double perovskite Ba2CaOsO6: theory against experiment

Lattice constant a: expt.: 8.319 Å (double perovskite) | calculated: PBEsol 8.344 Å; PBE 8.44 Å; LDA 8.236 Å
Volume: expt.: 14.60 Å³/atom (diffraction) | calculated: r2SCAN 14.63 Å³/atom; PET-OMat-S (machine-learned potential) 15.12 Å³/atom; PBEsol 14.32 Å³/atom; PBE 15.03 Å³/atom; MACE-MPA-0 (machine-learned potential) 15.15 Å³/atom; revPBE 15.41 Å³/atom; rev-vdW-DF2 14.69 Å³/atom
Curie-Weiss temperature: expt.: -156 K (double perovskite) | calculated: r2SCAN 148 K